HfSnP2I2 (space group Pm), -2% biaxial strain in the (100) plane / PBE+D3(BJ) / lattice constant a 6.194 Å / lattice constant b 3.797 Å / lattice constant c 6.884 Å / density 6.290 g/cm³ / mean distance to the nearest neighbour 2.668 Å / shortest distance from P to its first shell of neighbours 2.535 Å
Cu2InAlO4 (space group P-6m2), uniaxial strain ∥ [0001]: +2% / PBEsol / lattice constant a 3.046 Å / lattice constant c 23.54 Å / density 5.844 g/cm³ / mean distance to the nearest neighbour 1.915 Å / shortest distance from Cu to its first shell of neighbours 1.860 Å / longest distance from Cu to its first shell of neighbours 1.871 Å
M'-yttrium tantalate, (100) biaxial strain, ε = -0.5% / PBEsol / lattice constant a 5.121 Å / lattice constant b 5.395 Å / lattice constant c 5.260 Å / density 7.681 g/cm³ / mean distance to the nearest neighbour 1.977 Å / shortest distance from Ta to its first shell of neighbours 1.875 Å; vs observed: YTaO4 (M' monoclinic, P2/c): density 7.55 g/cm³ (lightly doped phosphor); YTaO4 (P2/c): a = 5.108 Å (powder XRD, on the paper's own axes)
Sn3Bi2 (space group Pn-3m) / PBE / lattice constant a 7.321 Å / density 6.551 g/cm³ / mean distance to the nearest neighbour 3.170 Å / shortest distance from Bi to its first shell of neighbours 3.170 Å / longest distance from Bi to its first shell of neighbours 3.170 Å
In3Al4P3As4 (space group R3m) / PBEsol / lattice constant a 4.074 Å / lattice constant c 70.03 Å / density 4.182 g/cm³ / mean distance to the nearest neighbour 2.479 Å / shortest distance from Al to its first shell of neighbours 2.444 Å / longest distance from Al to its first shell of neighbours 2.482 Å
RuNi2Ga (space group Fm-3m), at 12 GPa / PBE / lattice constant a 5.751 Å / density 10.06 g/cm³ / mean distance to the nearest neighbour 2.490 Å / shortest distance from Ga to its first shell of neighbours 2.490 Å / longest distance from Ga to its first shell of neighbours 2.490 Å / change in volume -5.425 %
Co4SnP (space group P-6m2) / PBE / lattice constant a 4.061 Å / lattice constant c 5.118 Å / density 8.757 g/cm³ / mean distance to the nearest neighbour 2.375 Å / shortest distance from Sn to its first shell of neighbours 2.344 Å / longest distance from Sn to its first shell of neighbours 2.701 Å
Ga2CS (space group R3m), uniaxial strain ∥ [0001]: +2% / PBEsol / lattice constant a 3.496 Å / lattice constant c 18.72 Å / density 4.614 g/cm³ / mean distance to the nearest neighbour 2.092 Å / shortest distance from C to its first shell of neighbours 1.983 Å / longest distance from C to its first shell of neighbours 2.049 Å
rock-salt lead telluride / PBEsol / lattice constant a 6.443 Å / density 8.315 g/cm³ / mean distance to the nearest neighbour 3.221 Å / shortest distance from Pb to its first shell of neighbours 3.221 Å / longest distance from Pb to its first shell of neighbours 3.221 Å; vs observed: a = 6.46 Å (single crystal, 300 K), density 8.16 g/cm³ (given as specific gravity)
ScTaB4 (space group Pmmm), (001) biaxial strain, ε = -1.5% / PBE / lattice constant a 3.053 Å / lattice constant b 3.344 Å / lattice constant c 5.409 Å / density 8.093 g/cm³ / mean distance to the nearest neighbour 1.993 Å / shortest distance from B to its first shell of neighbours 1.771 Å
beta-Ga2Se3 (space group Cc), -2.25% biaxial strain in the (001) plane / PBEsol / lattice constant a 6.514 Å / lattice constant b 11.40 Å / lattice constant c 6.680 Å / density 5.308 g/cm³ / mean distance to the nearest neighbour 2.390 Å / shortest distance from Se to its first shell of neighbours 2.346 Å; vs observed: Ga2Se3 (Cc): a = 6.661, b = 11.652, c = 6.649 Å (X-ray powder diffraction, on the paper's own axes)
HfSn2SiO8 (space group Pm) / PBEsol / lattice constant a 4.626 Å / lattice constant b 3.096 Å / lattice constant c 9.346 Å / density 7.098 g/cm³ / mean distance to the nearest neighbour 1.942 Å / β of the conventional cell 91.22 °